First-principles data

formula, space group, functional, volume [Å³/atom], experiment
Gd₂CuO₄, No. 139, r²SCAN+rVV10, 12.6, volume = 12.75 Å³/atom (diffraction)
UO₂, No. 71, r2SCAN, 13.7, UO2 (Fm-3m): volume = 13.63 Å³/atom (diffraction)
HfNI, No. 166, r²SCAN+rVV10, 20.6, -
K3Ag3As2, R-3m, HSEsol, 27.2, volume = 27.64 Å³/atom (diffraction)
RbKMnCl₅, No. 47, r²SCAN+U, 29.9, -
SmPdPb, P-62m, PBE, 24.0, -
NaCrSe₂, No. 166, PBE, 21.1, "volume = 20.34 Å³/atom (4 K, diffraction)"
CsTl₂Cl₆, No. 216, r2SCAN, 29.8, -
Ti₂Mn₄Pd₃, No. 129, r2SCAN, 15.2, -
γ-CuCl, -, HSE06, 20.2, volume = 19.90 Å³/atom (diffraction)
Mg₂PdO₄, No. 74, PBE, 11.3, -
FrLuSiS₄, No. 19, HSEsol, 26.3, -